Simulation summary

| Compound | Symmetry | System | Theory | Atomic volume [A^3/atom] | experimental value |
|---|---|---|---|---|---|
| B2 NiSi | - | - | DFT-r2SCAN | 11.0 | NiSi (Pnma): volume 12.09 Å³/atom (diffraction) |
| Cl | Cmce, No. 64 | - | r2SCAN+D3 | 26.4 | volume 29.12 Å³/atom (160 K, diffraction) |
| SrPbBi | P6_3/mmc, No. 194 | - | DFT-r2SCAN | 34.9 | - |
| SrCaGe | Pnma, No. 62 | - | DFT-HSE06 | 30.9 | volume 30.77 Å³/atom (diffraction) |
| BaGa2PH2 | C2/m, No. 12 | - | DFT-r2SCAN | 18.9 | - |
| ZnGa2P4 | P2_1/c, No. 14 | - | DFT-r2SCAN | 20.0 | - |
| BaBi | P6_3/mmc, No. 194 | - | DFT-PBE | 45.9 | - |
| ZrMoTc2 | Fm-3m, No. 225 | - | DFT-r2SCAN | 16.1 | - |
| Zr6PdBi2 | P-62m, No. 189 | - | DFT-r2SCAN | 22.8 | - |
| Pt2GaAl3 | Immm, No. 71 | - | r2SCAN+rVV10 | 17.1 | - |
| PoO(OH)F | P2_12_12_1, No. 19 | - | r2SCAN+rVV10 | 11.4 | - |
| SrAu4Tl | F-43m, No. 216 | - | DFT-r2SCAN | 21.9 | - |
| GaBiPo | R-3m, No. 166 | - | r2SCAN+rVV10 | 33.9 | - |
| ScCo3B2 | P6/mmm, No. 191 | spin-paired calculation | DFT-r2SCAN | 10.0 | ScCo3B2 (P6/mmm): volume 10.27 Å³/atom (diffraction) |
| GaAl | C2/m, No. 12 | - | DFT-r2SCAN | 19.6 | - |
| Sr2SnB6S12 | Cc, No. 9 | - | DFT-r2SCAN | 22.6 | - |
| Nb2Ga2C | R-3m, No. 166 | - | DFT-r2SCAN | 15.6 | - |
| ScMgGe | Pnma, No. 62 | - | DFT-r2SCAN | 19.5 | - |
| NaScO2 | Fd-3m, No. 227 | - | r2SCAN+rVV10 | 11.4 | NaScO2 (R-3m): volume 11.77 Å³/atom (diffraction) |
| LaYS3 | Pnma, No. 62 | - | DFT-r2SCAN | 25.4 | - |
| Ba2TiPoO6 | Fm-3m, No. 225 | - | DFT-r2SCAN | 14.8 | - |
| Cu3Te2Se | Pmm2, No. 25 | - | r2SCAN+rVV10 | 21.3 | - |
| V2O5 | Pnma, No. 62 | - | r2SCAN+rVV10 | 10.2 | V2O5 (Pmmn): volume 12.91 Å³/atom (diffraction) |
| ZrCl3 | P6_3/mcm, No. 193 | - | optB86b-vdW | 26.2 | ZrCl3 (C2/m): volume 40.84 Å³/atom (diffraction) |